Calculations on As$_{5}$Ba$_{8}$S (I$\bar{4}$, no. 82) with r2SCAN+rVV10 yield a volume per atom of 34.3 Å³/atom.
Calculations on InPuBr4 (C2/c) with r2SCAN+rVV10 yield a volume per atom of 35.5 Å³/atom.
With DFT-r2SCAN, we obtain for radium bismuth scandium oxide (Ra$_{2}$BiScO$_{6}$) (Fm$\bar{3}$m, no. 225) a volume per atom of 15.2 Å³/atom.
With DFT-r2SCAN, we obtain for LiTlZnS2 (I-4m2) a volume per atom of 20.7 Å³/atom.
With DFT-r2SCAN, we obtain for lanthanum indium silicide (La$_{6}$InSi$_{2}$) (Immm, no. 71) a volume per atom of 31.5 Å³/atom.
With DFT-r2SCAN, we obtain for Ti$_{2}$NbCo$_{9}$ intermetallic (R$\bar{3}$m, no. 166) a volume per atom of 12.3 Å³/atom.
With DFT-r2SCAN, we obtain for Sr3Cu2As4 (C2/m) a volume per atom of 23.9 Å³/atom.
With DFT-r2SCAN, we obtain for Ca$_{3}$Ir$_{2}$Zn intermetallic (R$\bar{3}$c, no. 167) a volume per atom of 24.1 Å³/atom.
With r2SCAN+rVV10, we obtain for Br$_{2}$H$_{6}$N$_{2}$Sr (C2/m, no. 12) a volume per atom of 16.8 Å³/atom.
With DFT-r2SCAN, we obtain for niobium copper silicide (Nb$_{5}$Cu$_{4}$Si$_{4}$) (I4/m, no. 87) a volume per atom of 14.3 Å³/atom. Measurements on Nb5Cu4Si4 (I4/m) find a volume of 14.38 Å³/atom (diffraction).
With DFT-r2SCAN, we obtain for LaCu$_{4}$Zn$_{2}$ intermetallic (I4/mmm, no. 139) a volume per atom of 15.3 Å³/atom.
Calculations on strontium cobalt tin oxide (Sr$_{2}$CoSnO$_{6}$) (P4/mmm, no. 123) with r2SCAN+U yield a volume per atom of 12.4 Å³/atom.
Calculations on ZrFePH (P4/nmm) with DFT-r2SCAN yield a volume per atom of 11.2 Å³/atom.
Calculations on rubidium calcium uranium iodide (RbCaUI$_{6}$) (P$\bar{3}$1c, no. 163) with r2SCAN+U yield a volume per atom of 50.2 Å³/atom.
Calculations on niobium iron silicide (NbFe$_{4}$Si$_{2}$) (P4$_{2}$/mnm, no. 136) with DFT-r2SCAN yield a volume per atom of 12.7 Å³/atom.
Calculations on BaMg$_{9}$Ag$_{2}$ intermetallic (I4$_{1}$/amd, no. 141) with DFT-r2SCAN yield a volume per atom of 24.0 Å³/atom.